Calculated properties

Ni-Rh-Al compound NiRhAl₂ in P4/mmm | MACE-MPA-0 (machine-learned potential) | bulk modulus: 186 GPa
Ga2S3 in R-3c | DFT-PBEsol | bulk modulus: 94 GPa; vs expt.: Ga2S3 (Cc): bulk modulus = 49 GPa (powder, high-pressure X-ray diffraction data of Lai et al.)
rock-salt HfN in Fm3̄m, 3 GPa | DFT-PBEsol | bulk modulus: 307 GPa; vs expt.: HfN (Fm-3m) at ambient pressure: bulk modulus = 260 GPa
purple gold (AuAl₂) | DFT-PBEsol | bulk modulus: 115 GPa
Si₂CSn in Fmm2 | DFT-PBEsol | bulk modulus: 99 GPa
Y₂AsP in P4/mmm | DFT-PBEsol | bulk modulus: 87 GPa
rock-salt MgTe | DFT-PBE | bulk modulus: 46 GPa
rock-salt AgBr in Fm-3m, at 6 GPa | DFT-PBEsol | bulk modulus: 83 GPa; vs expt.: AgBr (Fm-3m) at ambient pressure: bulk modulus = 40.6 GPa
Ag-Rh compound Ag₃Rh in P6̄m2 | PET-OMat-S (machine-learned potential) | bulk modulus: 117 GPa
Ti-Mo compound TiMo₃ in P4/mmm | DFT-PBEsol | bulk modulus: 237 GPa
BeZnSeTe in P3m1 | PET-OMat-S+D3(BJ) (machine-learned potential) | bulk modulus: 62 GPa
Heusler ZrNi2In in Fm-3m | PET-OMAD-S (machine-learned potential) | bulk modulus: 144 GPa